DFT results

Formula	Space group	Case	Functional	Remark	Result	lab value
CrTi2VC4	#12	(100) biaxial strain, ε = -1.6%	GGA-PBEsol	-	density of electronic states g(E) within roughly 0.2 eV on either side of the Fermi level 0.418 states/eV per atom; E(ε) − E(0) 9.262 meV/atom; average in-plane stress (σxx + σyy)/2 (tensile > 0) -10.50 GPa	-
MnP-type NiSi	#62	+2% (001) biaxial strain, out-of-plane dimension fixed	GGA-PBEsol	-	density of electronic states g(E) within roughly 0.2 eV on either side of the Fermi level 0.254 states/eV per atom; E(ε) − E(0) 13.43 meV/atom; average in-plane stress (σxx + σyy)/2 (tensile > 0) 8.302 GPa	-
FePtCo	P3m1	-	r²SCAN	-	density of electronic states g(E) within roughly 0.2 eV on either side of the Fermi level 0.828 states/eV per atom; average band velocity magnitude at EF 3.549 10⁵ m/s; spin polarisation in the vicinity of the Fermi level -59.60 %; maximum spin magnetic moment on a single atom 3.096 μB	-
LuPtCu4	#216	-	DFT-LDA	-	density of electronic states g(E) within roughly 0.2 eV on either side of the Fermi level 0.595 states/eV per atom	-
CaF2-type NiSi2	-	-1% [111] uniaxial strain	GGA-PBE	-	density of electronic states g(E) within roughly 0.2 eV on either side of the Fermi level 0.303 states/eV per atom; average band velocity magnitude at EF 6.773 10⁵ m/s; E(ε) − E(0) 0.808 meV/atom; stress along the uniaxial loading direction (positive for tension) -1.952 GPa	-
Sr2Fe2OS2F2	#139	-1% [100] uniaxial strain	GGA-PBE	-	density of electronic states g(E) within roughly 0.2 eV on either side of the Fermi level 0.412 states/eV per atom; maximum spin magnetic moment on a single atom 3.395 μB; E(ε) − E(0) 0.588 meV/atom; stress along the uniaxial loading direction (positive for tension) -1.012 GPa	unstrained Sr2Fe2OS2F2 (I4/mmm): ordered moment = 3.3 μB (for Fe, 12 K, neutron powder diffraction)
GeSiC	#44	(001) biaxial strain, ε = -2%	GGA-PBEsol	-	density of electronic states g(E) within roughly 0.2 eV on either side of the Fermi level 0.168 states/eV per atom; E(ε) − E(0) 6.371 meV/atom; average in-plane stress (σxx + σyy)/2 (tensile > 0) -3.773 GPa	-
Na4MgCd	#97	-	WC	-	density of electronic states g(E) within roughly 0.2 eV on either side of the Fermi level 0.454 states/eV per atom	-
Li2PbSi	#194	using the Mg2PbSi cell parameters	r²SCAN	doubtful	density of electronic states g(E) within roughly 0.2 eV on either side of the Fermi level 0.366 states/eV per atom	-
Si4Ge3	#12	-	DFT-LDA	-	density of electronic states g(E) within roughly 0.2 eV on either side of the Fermi level 0.363 states/eV per atom	-
Lu8Te	#189	-3% [11-20] uniaxial strain	GGA-PBE	-	density of electronic states g(E) within roughly 0.2 eV on either side of the Fermi level 1.011 states/eV per atom; E(ε) − E(0) 6.954 meV/atom; stress along the uniaxial loading direction (positive for tension) -2.608 GPa	-
cubic CaRuO3	Pm-3m	-	GGA-PBEsol	doubtful	density of electronic states g(E) within roughly 0.2 eV on either side of the Fermi level 0.551 states/eV per atom	-
ZrCl3	#193	(0001) biaxial strain, ε = +1.6%	rev-vdW-DF2	doubtful: the k-points may have missed a band edge, or a crossing of bands	density of electronic states g(E) within roughly 0.2 eV on either side of the Fermi level 0.259 states/eV per atom	-
Ca3Zr3Sn2C2	P-4m2	-0.5% biaxial strain in the (100) plane	SCAN	-	density of electronic states g(E) within roughly 0.2 eV on either side of the Fermi level 0.478 states/eV per atom	-
WMoN2	Imm2	-0.5% uniaxial strain along [010]	GGA-PBEsol	-	density of electronic states g(E) within roughly 0.2 eV on either side of the Fermi level 0.412 states/eV per atom; E(ε) − E(0) 0.539 meV/atom; stress along the uniaxial loading direction (positive for tension) -3.530 GPa	-
WGeSi	Cm	+3% uniaxial strain along [010]	GGA-PBEsol	doubtful	density of electronic states g(E) within roughly 0.2 eV on either side of the Fermi level 0.131 states/eV per atom	-
PdCu5Sn2	#6	+1% [100] uniaxial strain	r²SCAN	-	density of electronic states g(E) within roughly 0.2 eV on either side of the Fermi level 0.287 states/eV per atom; E(ε) − E(0) 0.509 meV/atom; stress along the uniaxial loading direction (positive for tension) 0.993 GPa	-
FeCoPtNi	#47	-	WC	-	density of electronic states g(E) within roughly 0.2 eV on either side of the Fermi level 0.708 states/eV per atom; average band velocity magnitude at EF 3.605 10⁵ m/s; spin polarisation in the vicinity of the Fermi level -39.97 %; maximum spin magnetic moment on a single atom 2.871 μB	-
LaTi2AlO6	#8	using the LaTi2SbO6 cell parameters	GGA-PBEsol	-	density of electronic states g(E) within roughly 0.2 eV on either side of the Fermi level 0.246 states/eV per atom	-
WP	#187	-	revPBE	-	density of electronic states g(E) within roughly 0.2 eV on either side of the Fermi level 0.405 states/eV per atom; average band velocity magnitude at EF 6.507 10⁵ m/s	-
Tc2Al	I4/mmm	-2.25% uniaxial strain along [001], other dimensions held	optB88-vdW	-	density of electronic states g(E) within roughly 0.2 eV on either side of the Fermi level 0.557 states/eV per atom; average band velocity magnitude at EF 4.428 10⁵ m/s; E(ε) − E(0) 6.472 meV/atom; stress along the uniaxial loading direction (positive for tension) -6.746 GPa	-
LiCaAgAl	#216	at 2.5 GPa	GGA-PBEsol	-	density of electronic states g(E) within roughly 0.2 eV on either side of the Fermi level 0.553 states/eV per atom; average band velocity magnitude at EF 4.609 10⁵ m/s	-
delafossite PtCoO2	-	-	GGA-PBE	doubtful	density of electronic states g(E) within roughly 0.2 eV on either side of the Fermi level 0.160 states/eV per atom	-
SrMgTa2N4	#119	-	LAK	-	density of electronic states g(E) within roughly 0.2 eV on either side of the Fermi level 0.339 states/eV per atom	-
SnSi2Ge3	P3m1	+2% biaxial strain in the (0001) plane	GGA-PBEsol	-	density of electronic states g(E) within roughly 0.2 eV on either side of the Fermi level 0.043 states/eV per atom; E(ε) − E(0) 8.588 meV/atom; average in-plane stress (σxx + σyy)/2 (tensile > 0) 2.853 GPa	-
FeB3N4	#187	at 0.5 GPa	GFN1-xTB (tight binding)	-	density of electronic states g(E) within roughly 0.2 eV on either side of the Fermi level 0.139 states/eV per atom	-
CoPtNi2	Pmmm	-	WC	-	density of electronic states g(E) within roughly 0.2 eV on either side of the Fermi level 1.240 states/eV per atom; average band velocity magnitude at EF 2.567 10⁵ m/s; spin polarisation in the vicinity of the Fermi level -69.51 %; maximum spin magnetic moment on a single atom 1.836 μB	-
Sn2NbSe3Te3	#156	using the Sn2VSe3Te3 cell parameters	optB88-vdW	-	density of electronic states g(E) within roughly 0.2 eV on either side of the Fermi level 0.647 states/eV per atom	-
body-centered cubic W	-	-	rSCAN	-	density of electronic states g(E) within roughly 0.2 eV on either side of the Fermi level 0.398 states/eV per atom; average band velocity magnitude at EF 8.739 10⁵ m/s; arithmetic mean of the Voigt and Reuss shear moduli 156.4 GPa; isotropic Young's modulus in the Voigt–Reuss–Hill (VRH) scheme 405.4 GPa; C11 567.2 GPa; C12 212.8 GPa	shear modulus = 151.4 GPa (single crystal), Young's modulus = 410 GPa (bcc), C11 = 501 GPa (bcc), C12 = 198 GPa (bcc, single crystal, 298 K)
TaW3Ag	#8	-2% [001] uniaxial strain	r2SCAN+rVV10	doubtful: the average over energy may be far from the value at the Fermi level itself, and can even change the other way	density of electronic states g(E) within roughly 0.2 eV on either side of the Fermi level 0.624 states/eV per atom	-
rutile NbO2	P42/mnm	at 2 GPa	revPBE	-	density of electronic states g(E) within roughly 0.2 eV on either side of the Fermi level 0.521 states/eV per atom	-
AgBiSe2	#123	-	GGA-PBE	-	density of electronic states g(E) within roughly 0.2 eV on either side of the Fermi level 0.260 states/eV per atom	-